DFT results

r2SCAN meta-GGA predicts that Sr3Cu2Fe2O5S2 [I4/mmm] (ε_biax = -1% in the (001) plane) has a cell length a of 3.874 Å, a lattice constant c of 26.73 Å, a crystal density of 5.346 g/cm3, an average nearest-neighbor distance of 2.209 Å, a minimum distance from Cu to its nearest neighbors of 2.396 Å and a distance from Cu to its farthest first-shell neighbor of 2.396 Å.
r2SCAN meta-GGA gives Ti4MoCu3 [P4/mmm] a cell length a of 3.134 Å, a lattice constant c of 12.07 Å, a crystal density of 6.698 g/cm3, an average nearest-neighbor distance of 2.674 Å, a minimum distance from Cu to its nearest neighbors of 2.663 Å and a distance from Cu to its farthest first-shell neighbor of 3.134 Å.
r2SCAN meta-GGA gives cubic spinel CoFe2O4 (under 1.5 GPa) a cell length a of 8.420 Å, a crystal density of 5.221 g/cm3, an average nearest-neighbor distance of 1.977 Å, a minimum distance from Fe to its nearest neighbors of 2.032 Å, a distance from Fe to its farthest first-shell neighbor of 2.032 Å and a ΔV/V0 of -0.788 %. Measurements on CoFe2O4 (Fd-3m) at ambient pressure find a = 8.371 Å (powder XRD). Measurements on CoFe2O4 (spinel, Fd-3m) at ambient pressure find a density of 5.29 g/cm³ (X-ray density).
DFT (PBEsol) predicts that ordered MgS0.5Se0.25Te0.25 [P3m1] (ε_biax = -2% in the (0001) plane) has a cell length a of 4.122 Å, a lattice constant c of 13.78 Å, a crystal density of 3.014 g/cm3, an average nearest-neighbor distance of 2.505 Å, a minimum distance from Mg to its nearest neighbors of 2.441 Å and a distance from Mg to its farthest first-shell neighbor of 2.783 Å.